Computed values

| compound | symmetry | system | method | remark | result | experiment |
|---|---|---|---|---|---|---|
| Mn$_{6}$Ge$_{2}$P | P$\bar{6}$2m, No. 189 | Vac$_{\mathrm{Ge}}$[0], 27-atom simulation cell, with respect to the elemental phases | r2SCAN+rVV10 | doubtful: it includes the strain energy of another functional's geometry | ΔE$_{f}$ 2.46 eV | - |
| Hf$_{2}$Ir$_{5}$Pt | Pbam, No. 55 | Vac$_{\mathrm{Ir}}$[0] (site 1 of 3), 32 atoms per supercell | PBEsol | - | DOS near E$_{F}$ (about ±0.4 eV) 0.688 states/eV per atom | - |
| Ba$_{3}$Mg$_{2}$Cu$_{2}$Sb$_{4}$ | P$\bar{3}$m1, No. 164 | Vac$_{\mathrm{Cu}}$[0], 44-atom simulation cell, with respect to the elemental phases | MACE-MPA-0 (machine-learned potential) | - | ΔE$_{f}$ 0.19 eV | - |
| Hf4Zr4MoW3Ir4 | P-43m | - | LDA | - | E$_{form}$ -0.46 eV/atom | - |
| wolframite-type InVO$_{4}$ | - | Ru$_{\mathrm{In}}$, 1 out of 8 | r2SCAN | - | net spin magnetic moment per cell 1 μ_B; maximum local spin moment 0.717 μ_B | - |
| GeSbTe$_{3}$ | R3m, No. 160 | 2D slab, 2L | rVV10 | doubtful | DOS near E$_{F}$ (about ±0.2 eV) 0.613 states/eV per atom | - |
| PH$_{4}$Br | P4/nmm, No. 129 | 2D slab, 2L | PBEsol+D3(BJ) | - | E$_{vac}$ − E$_{VBM}$ 6.49 eV | - |
| Ta4Se5S3 | Cm | - | r2SCAN+D3(BJ) | - | volume 21.5 Å3/atom | - |
| ScZrGe | P4/nmm, No. 129 | (001) surface plane, 22.5 Å slab | rev-vdW-DF2 | - | DOS near E$_{F}$ (about ±0.2 eV) 0.731 states/eV per atom | - |
| RuNbO$_{4}$ | P$\bar{4}$2$_{1}$m, No. 113 | - | HSE06 | - | DOS near E$_{F}$ (about ±0.4 eV) 0.255 states/eV per atom | - |
| Y$_{2}$Al | Pnma, No. 62 | (010) surface plane, 7.6 Å slab | PBEsol | - | DOS near E$_{F}$ (about ±0.2 eV) 1.284 states/eV per atom | - |
| SrTaIr$_{2}$Al | I$\bar{4}$m2, No. 119 | (100) surface plane, 8.4 Å slab | r2SCAN | - | DOS near E$_{F}$ (about ±0.2 eV) 0.718 states/eV per atom | - |
| KLiO | Cmce | (010) surface, 9.5 Å film | HSE06 | - | average nearest-neighbour interatomic distance 2.045 Å; extent of the slab's atomic coordinates along the surface normal 8.048 Å; shortest interatomic distance 1.699 Å | - |
| Sr$_{2}$Pd$_{2}$Ag | P4/mbm, No. 127 | - | PBEsol | without LO-TO splitting | ω$_{max}$(Γ) 168 cm⁻¹ | - |
| PtTe$_{2}$ | C2/m, No. 12 | Ga$_{\mathrm{Pt}}$, 1 out of 12 | r2SCAN+D3(BJ) | - | DOS near E$_{F}$ (about ±0.4 eV) 0.238 states/eV per atom | - |
| ordered MgS$_{0.5}$Te$_{0.5}$ | R3m, No. 160 | (11$\bar{2}$0) surface plane, 8.5 Å slab | HISS+SOC | - | theoretical bandgap energy 3.45 eV | - |
| ordered In$_{0.4}$Ga$_{0.2}$Al$_{0.4}$As | Imm2, No. 44 | (010) surface plane, 6.2 Å slab | HISS+SOC | - | theoretical bandgap energy 0.97 eV | - |
| MoSnSe4 | Pmmn | - | HSE06 | - | DOS near E$_{F}$ (about ±0.4 eV) 0.284 states/eV per atom | - |
| Pd5CuGa6 | Cmmm | (010) surface, 19.5 Å film | r2SCAN | - | electron work function 4.75 eV | - |
| YNiF5 | C2/c | - | PBEsol | not the ground state | volume 14.1 Å3/atom | - |
| Pb8S3SeTe4 | R-3m | Cd substituting for Pb (next to 2 S, 1 Se and 3 Te), 1 in 16 | PBEsol | - | theoretical largest gap near E$_{F}$ 0.394 eV; theoretical energy separation between the highest filled and lowest empty states 0.394 eV | - |
| BaGe$_{7}$P$_{12}$ | R$\bar{3}$, No. 148 | Sb$_{\mathrm{Ge}}$ (6-fold site), 1 out of 14 | r2SCAN | - | substitution energy E$_{sub}$ 0.74 eV | - |
| Zr$_{4}$As$_{3}$ | I$\bar{4}$3d, No. 220 | Zr$_{\mathrm{i}}$[0], Zr-rich case, periodic cell with 28 atoms | LDA | doubtful: it includes the strain energy of another functional's geometry | ΔE$_{f}$ 3.80 eV | - |
| ZnO | Pnma | - | MACE-MPA-0 (machine-learned potential) | - | volume 12.8 Å3/atom | ZnO (P63mc): volume 11.80 Å³/atom (diffraction) |